formula, symmetry, case, functional, remark, result, experiment
InSbS₃, Pmn2₁, -, PET-OMAD-S+D3(BJ) (machine-learned potential), -, lowest optical phonon at the zone centre (negative if imaginary) 18.62 cm⁻¹, -
Sc₃HfAl₂C₂, P3m1, -, LAK, -, formation energy -0.56 eV per atom, -
beta-CuCNS, P6₃mc, -, BEEF-vdW, -, computed band gap 2.29 eV, band gap 3.6 eV
ordered CdSe₀.₅S₀.₅, P4̄m2, "superlattice, 1/1 stacking", Stillinger-Weber (force field), -, volume 26.2 Å³ per atom, -
Mn₂CrSn, F4̄3m, -, r2SCAN meta-GGA, without LO-TO splitting, highest zone-center phonon frequency 210 cm⁻¹, -
Cd₇S₃Te₄, Imm2, -, DFT (PBEsol), -, computed smallest direct gap 0.160 eV, -
B₂NP, Pmc2₁, -2.4% biaxial strain parallel to (100), GFN1-xTB (tight binding), -, volume 8.5 Å³ per atom, -
Y₂Ru₃Pt, R3̄m, -, DFT (PBEsol), -, density 10.72 g/cm³; mean distance to the nearest neighbour 2.769 Å; lattice constant a 5.197 Å; lattice constant c 13.43 Å; mean distance from the Y site to its 16 nearest neighbours 3.139 Å, -
2H-WSe₂, -, P = 1 GPa, r²SCAN+D3(BJ), without LO-TO splitting, highest zone-center phonon frequency 313 cm⁻¹, WSe2 (P63/mmc) at ambient pressure: highest zone-centre phonon 310 cm⁻¹ (resonant Raman scattering)
SrAuP, P6̄m2, -, DFT (PBEsol), without LO-TO splitting, highest zone-center phonon frequency 238 cm⁻¹, -
LuZn₂In, Fm3̄m, -, HSE06 hybrid DFT, -, density of states within about 0.2 eV of the Fermi level 0.130 states/eV per atom; shear modulus (Hill average) 18.37 GPa; Young's modulus (Hill average) 50.17 GPa; elastic constant C11 81.95 GPa; elastic constant C12 52.20 GPa; elastic constant C44 21.16 GPa, -
Ca₂Zn₂GeSn, P6̄m2, -, AM05+SOC, -, density of states within about 0.2 eV of the Fermi level 0.202 states/eV per atom, -
MgLa₂TiO₆, R3̄, -, DFT (PBEsol), -, lowest optical phonon at the zone centre (negative if imaginary) -50.90 cm⁻¹; mean electronic relative permittivity 5.300; long-wavelength refractive index (mean over directions) 2.302; birefringence (extraordinary less ordinary index) -0.068, -
CsVS₂, C2/c, in the unit cell of CsVSe₂, r2SCAN meta-GGA, -, mean distance to the nearest neighbour 2.685 Å; mean distance from the S site to its 2 nearest neighbours 2.302 Å, -
MgZn₂O₃, I4̄m2, P = 8 GPa, HSE06 hybrid DFT, -, computed band gap 3.20 eV, "MgZn2O3 (alloy, P63mc): band gap 3.99 eV (film, optical transmission)"
ZrInGa₂, I4̄m2, -, HSE06 hybrid DFT, -, volume 18.9 Å³ per atom, -
cubic Laves phase NbCr₂, -, under uniaxial strain of -1.6% in the [001] direction, r2SCAN meta-GGA, -, volume 13.7 Å³ per atom, unstrained NbCr2 (Fd-3m): volume 14.13 Å³/atom (diffraction)
SrCaMgTe₃, C2/c, -, GW (G0W0 from r²SCAN), -, computed band gap 3.02 eV, -
LaGa₂Sb, P4/mmm, -, MACE-MPA-0 (machine-learned potential), without LO-TO splitting, highest zone-center phonon frequency 121 cm⁻¹, -
ordered GaTe₀.₂₅S₀.₇₅, P3m1, -, rVV10, -, lowest optical phonon at the zone centre (negative if imaginary) 20.13 cm⁻¹, -
Ti₂Au₃, C2/m, -, HSEsol, -, computed band gap 0.00 eV, -
Mg₂La₂Sb₂N, I4/mmm, -, r²SCAN+D3(BJ), -, volume 23.7 Å³ per atom, -
CrF₆, R3̄, P = 4 GPa, vdW-DF3-opt2, -, lowest optical phonon at the zone centre (negative if imaginary) 131.9 cm⁻¹, -
GaAs, P4₂/mnm, +2.4% biaxial strain parallel to (001), PET-OMat-S (machine-learned potential), -, lowest optical phonon at the zone centre (negative if imaginary) 33.64 cm⁻¹, -